DFT results

Q: What does DFT (LDA) give for a neutral As vacancy (site 3 of 3) in In3GaP2As2 in P-4m2 (32-atom cell, from the pure elements) (remark: doubtful: it includes the strain energy of another functional's geometry)?
A: The energy of formation is 2.47 eV.

Q: What does DFT-HSE06 give for neutral manganese on the copper site (MnCu) in TlCuMnSe2 in I-4m2, no. 119 (supercell of 25 atoms) (remark: not the ground state)?
A: The calculated largest energy gap near the Fermi level is 1.008 eV, the calculated HOMO-LUMO energy gap ΔEHL is 0.000 eV, the net spin magnetization integrated over the cell is 29 μB and the largest atomic spin magnetic moment is 4.389 μB.

Task: estimate the DFT-r2SCAN result for Co substituting for Ni in B20 NiSi in P213 (1 in 16).
Answer: lattice parameter a 4.457 angstrom, doped-site bond distance d_avg, averaged over the 7 nearest neighbours 2.360 angstrom and relative change in mean atomic volume -0.549 %

Task: estimate the DFT-r2SCAN result for the YAg2Al (1 1 0) surface in Fm-3m, no. 225 (d_slab = 4.8 Å).
Answer: workfunction 3.44 eV

Q: What does MEAM (force field) give for Ir in P63/mmc, no. 194?
A: The mean atomic volume is 14.2 Å^3/atom.
In the lab, Ir (Fm-3m) shows a volume of 14.15 Å³/atom (diffraction).

Task: estimate the DFT-PBEsol result for Lu substituting for Sc (site 2 of 2) in Sc6GeSe2S3 in C2/m (1 in 18).
Answer: near-Fermi-level density of states (DOS, window half-width ≈ 0.4 eV) 0.436 states/eV per atom

Q: What does DFT-PBEsol give for Cd substituting for Ag in PtAgF4 in Fmmm (1 in 4)?
A: The near-Fermi-level density of states (DOS, window half-width ≈ 0.4 eV) is 0.924 states/eV per atom.

Task: estimate the r2SCAN+rVV10 result for a gold atom occupying a nickel lattice site (AuNi) in tetrataenite (NiFe) (1 in every 16 substituted).
Answer: near-Fermi-level density of states (DOS, window half-width ≈ 0.4 eV) 0.608 states/eV per atom, spin polarization near EF -55.43 %, net spin magnetization integrated over the cell 56.2 μB and largest atomic spin magnetic moment 2.996 μB

Q: What does r2SCAN+rVV10 give for a neutral molybdenum vacancy (VMo) (next to 2 S, 1 Se and 3 Te) in Mo4S2Se3Te3 in P1, no. 1 (supercell of 24 atoms)?
A: The mean outward NN displacement Δr around the defect is 0.034 angstrom and the largest atomic shift in the host crystal is 0.436 angstrom.

Task: estimate the vdW-DF-cx result for Hf3ZrSe6Te2 in Cm, no. 8.
Answer: calculated band gap 0.00 eV

Q: What does DFT-HSE06 give for a neutral In-on-Bi antisite in In2BiSbTe4 in P2/m (32-atom cell, from the pure elements) (remark: doubtful: it includes the strain energy of another functional's geometry)?
A: The energy of formation is -0.23 eV.

Q: What does DFT-r2SCAN give for the Zr2NbAg (1 1 0) surface in P4/mmm, no. 123 (d_slab = 7.2 Å)?
A: The workfunction is 4.11 eV.